Calculated properties

[PBEsol on HSE06 bands + SOC] zincblende BeS: electron mobility at 300 K (mean over directions) = 512.3 cm²/(V s), electron mobility at 300 K (in the strained plane, on average) = 512.3 cm²/(V s), electron mobility at 300 K (normal to the strained plane) = 512.3 cm²/(V s), hole mobility at 300 K (mean over directions) = 138.1 cm²/(V s), hole mobility at 300 K (in the strained plane, on average) = 138.1 cm²/(V s), hole mobility at 300 K (normal to the strained plane) = 138.1 cm²/(V s)
[DFT-PBEsol] Ti2As3S (P4mm): elastic constant C44 = 52.37 GPa, Drude plasma energy (mean over directions) = 3.827 eV, Drude plasma energy (in the basal plane) = 4.609 eV, Drude plasma energy (along c) = 1.208 eV, resistivity times mean free path, ρλ (mean over directions) = 22.27 10⁻¹⁶ Ω m², resistivity times mean free path, ρλ (in the basal plane) = 15.89 10⁻¹⁶ Ω m²
[DFT-HSE06] Rh2HfSc (Fm-3m): formation energy = -1.13 eV/atom
[PBEsol+D3] BiLi3S4 (I-42m): hole mass (harmonic mean over directions) = 0.614 m_e
[DFT-r2SCAN] AlPS2Te2 (P1) (remark: doubtful): hole mass (harmonic mean over directions) = 0.849 m_e
[TPSS] BN (F-43m): volume = 6.0 Å³/atom; vs observed: volume 5.91 Å³/atom (diffraction)
[PET-OMAD-S (machine-learned potential)] pyrite-type SiO2 (Pa-3): volume = 7.4 Å³/atom; vs observed: SiO2 (P3221): volume 12.57 Å³/atom (diffraction)
[DFT-PBEsol] Cu3Ag (P-6m2): lowest optical phonon at the zone centre (negative if imaginary) = 60.41 cm⁻¹, resistivity from phonons at 300 K (in the basal plane) = 2.896 μΩ cm, resistivity from phonons at 300 K (along c) = 2.866 μΩ cm, electron-phonon coupling constant λ = 0.189, electrons' mean free path at 300 K = 26.97 nm
[DFT-PBEsol] TiHfNS (R3m): elastic constant C13 = 136.9 GPa, elastic constant C33 = 362.2 GPa, elastic constant C44 = 141.8 GPa, Drude plasma energy (mean over directions) = 5.115 eV, Drude plasma energy (in the basal plane) = 4.975 eV, Drude plasma energy (along c) = 5.383 eV
[DFT-r2SCAN] MoPtNi2 (I-4m2): phonon-limited resistivity at 300 K = 23.2 μΩ cm
[DFT-PBEsol] RhNaSe2 (R-3m) (remark: doubtful): mean electronic relative permittivity = 14.98, long-wavelength refractive index (mean over directions) = 3.870
[WC] Ir3Mg (Imm2), biaxial ε∥ = -1.5%, (001) plane: density of states within about 0.2 eV of the Fermi level = 0.463 states/eV per atom, mean Fermi velocity = 5.629 10⁵ m/s